Calculated properties

| crystal | symmetry | case | measured | functional | remark | result |
|---|---|---|---|---|---|---|
| scheelite zirconium germanate | - | +2.25% uniaxial strain along [001] | - | DFT-PBEsol | - | mean transverse strain -0.504 % |
| hexagonal Fe3GaTi2 | P6_3/mmc | on the lattice of Zr2Fe3Ga | - | PW91 | doubtful | net moment 0.60 μB per atom |
| ordered WS1.5Se0.5 | - | atomically thin sheet | - | HSEsol | doubtful | electron affinity 3.39 eV |
| WZ indium arsenide | - | - | InAs (wurtzite, P63mc): band gap 0.44 eV (nanostructure, 300 K, polarized photocurrent spectroscopy) | LAK | - | calculated smallest direct gap 0.263 eV |
| NbS6WZr | - | atomically thin sheet | - | PET-OMAD-S (machine-learned potential) | - | energy of formation -1.09 eV per atom |
| hexagonal BNi6Si2 | P-62m | - | volume 10.38 Å³/atom (diffraction) | MACE-MPA-0 (machine-learned potential) | - | volume 10.3 Å³ per atom |
| trigonal AlHfN3Zr | P3m1 | - | - | DFT (LDA) | - | density of states within about 0.4 eV of the Fermi level 0.175 states/eV per atom |
| La2Co3 | Cmce | +2% biaxial strain in the (001) plane | - | DFT-PBE | - | longest distance from Co to its first shell of neighbours 2.443 Å; strain normal to the (001) plane -3.590 % |
| orthorhombic ordered Si0.5Ge0.5 | Pmma | - | - | DFT (LDA) | - | volume 20.6 Å³ per atom |
| diamond-cubic Ge | Fd-3m | - | volume 22.63 Å³/atom (298 K, diffraction) | GFN1-xTB (tight binding) | - | volume 24.4 Å³ per atom |
| HfTiSi2 | Pmn21 | +2% uniaxial strain along [100] | - | DFT-PBEsol | - | lattice constant a 3.761 Å; lattice constant b 6.584 Å; lattice constant c 5.086 Å; density 7.451 g/cm³; mean distance to the nearest neighbour 2.530 Å; shortest distance from Hf to its first shell of neighbours 2.656 Å |
| HfTi3Si8 | Amm2 | -3% biaxial strain in the (100) plane | - | r2SCAN+rVV10 | - | density of states within about 0.4 eV of the Fermi level 0.236 states/eV per atom |
| rhombohedral ordered AlAs0.5Sb0.5 | R3m | +1.5% biaxial strain in the (0001) plane | - | PBE+D3 | - | calculated smallest direct gap 0.380 eV |
| trigonal AsIn3NP | P3m1 | - | - | DFT-PBEsol | - | density 5.643 g/cm³; mean distance to the nearest neighbour 2.369 Å; lattice constant a 3.984 Å; lattice constant c 9.943 Å; mean distance from the In site to its first shell of neighbours 2.431 Å |
| trigonal CaP2Zn2 | P-3m1 | +2% biaxial strain in the (0001) plane | - | PBEsol0 | - | calculated smallest direct gap 2.003 eV |
| tetragonal H6Sn2Zn | I4/mmm | - | - | DFT-PBEsol | - | lowest optical phonon at the zone centre (negative if imaginary) -265.4 cm⁻¹ |